Calculated properties

SrCaTiGeO6 [Pc] by HSE06 → theoretical band gap 4.63 eV
Th₂PTe [R3̄m] by r2SCAN+rVV10 → G-modulus 34 GPa, modulus of elasticity in tension 91 GPa
SrNiHf₂O₆ [C2/m] by r2SCAN+U → E_f -3.22 eV atom⁻¹
HfIr3B2 [P6/mmm] by r2SCAN → G-modulus 142 GPa, modulus of elasticity in tension 367 GPa
Na₄Mn₂Sc₃RhO₁₀ [Cm] by HSE06 → theoretical band gap 0.00 eV
Be₇B₂C₃ [P6₃mc] by r2SCANh → total magnetic moment per atom 0.00 μB/atom
Sr2Os2O7 [Fd-3m] by r2SCAN → V/N 13.0 Å3/atom
Sr₃VO₅ [P4/ncc] by HSE06 → E_f -2.85 eV atom⁻¹
Mg₂TiO₄ [P3̄] by r2SCAN → E_f -3.12 eV atom⁻¹; vs experiment: Mg2TiO4 (Fd-3m): formation enthalpy -2164 kJ/mol (298 K)
Sc₂GaTiO₆ [P31m] by r2SCAN+U → density 4.56 g/cm³, E_hull (compound itself excluded from the hull) 79 meV/atom, DOS at E_F 0.10 per eV per atom
ZnAl₂TaS₆ [P1̄] by r2SCAN+rVV10 → V/N 19.7 Å3/atom
cubic Sb₂O₃ by r2SCAN → bulk elastic modulus 17 GPa; vs experiment: bulk modulus 20 GPa (powder, X-ray diffraction in a diamond anvil cell)
Ni6TiO8 [Fm-3m] by r2SCAN+U → E_f -1.60 eV atom⁻¹
Hf₅Zn₄ (100) [I4/mmm] by r2SCAN → vacuum work function 3.96 eV
In [R-3m], no spin by r2SCAN → density 7.02 g/cm³, cohesive energy (E_coh) 2.40 eV atom⁻¹, DOS at E_F 0.395 per eV per atom; vs experiment: In (I4/mmm): cohesive energy 2.52 eV per atom (298 K); In (face-centred tetragonal, I4/mmm): density 7.3 g/cm³ (293.2 K)
Hf2SiN4 [Pca21] by r2SCAN+rVV10 → V/N 12.0 Å3/atom
chalcopyrite ZnGeAs2 [I-42d] by r2SCAN+rVV10 → density 5.37 g/cm³, cohesive energy (E_coh) 3.18 eV atom⁻¹; vs experiment: density 5.26 g/cm³ (298 K, pycnometry)
Cu₂MnHfS₄ [Pmn2₁] by r2SCAN+rVV10 → theoretical band gap 0.60 eV
LiCa₃RuO₆ [R3̄c] by HSE06 → theoretical band gap 2.89 eV
Bi₂PdHfO₆ [P1] by r2SCAN+rVV10 → theoretical band gap 1.83 eV
CaY₂HfSe₆ [C2/m] by r2SCAN → E_f -1.97 eV atom⁻¹
ZrB [Cmcm] by r2SCAN → E_f -0.73 eV atom⁻¹
LiMg(SO4)F [Imma] by r2SCAN+U → theoretical band gap 6.97 eV
Cd₃In₄Se₉ [C2], light: sun, lifetime: 1, gap: HSE06, bands: semilocal by AMSET (on r2SCAN's bands) → electron mobility in the cell 290.5 cm² V⁻¹ s⁻¹, hole drift mobility in the PV cell 29.3 cm² V⁻¹ s⁻¹
Rb₆PbMgSc₄S₁₂ [P1̄] by HSE06 → E_f -1.57 eV atom⁻¹
Mn₂CoZn [P4₂/mnm] by r2SCAN → G-modulus 64 GPa, modulus of elasticity in tension 159 GPa
TiVNO7 [Pna21] by r2SCAN+rVV10 → total magnetic moment per atom 0.00 μB/atom
Cu2Mo2S5 [P312] by r2SCAN+rVV10 → total magnetic moment per atom 0.00 μB/atom
CuFeSc₂O₆ [Pbam] by r2SCAN+U → V/N 11.0 Å3/atom
Fe4GaSb3 [P63/mmc] by r2SCAN → density 7.67 g/cm³, E_hull (compound itself excluded from the hull) 185 meV/atom, cohesive energy (E_coh) 3.52 eV atom⁻¹, DOS at E_F 0.54 per eV per atom
NbMnAuSnSi [Pmc2₁] by r2SCAN → density 9.35 g/cm³, E_hull (compound itself excluded from the hull) 139 meV/atom, cohesive energy (E_coh) 4.48 eV atom⁻¹, DOS at E_F 0.42 per eV per atom
CrGe₂O₆ [P4₂/mnm] by r2SCAN+U → density 5.78 g/cm³, E_hull (compound itself excluded from the hull) 27 meV/atom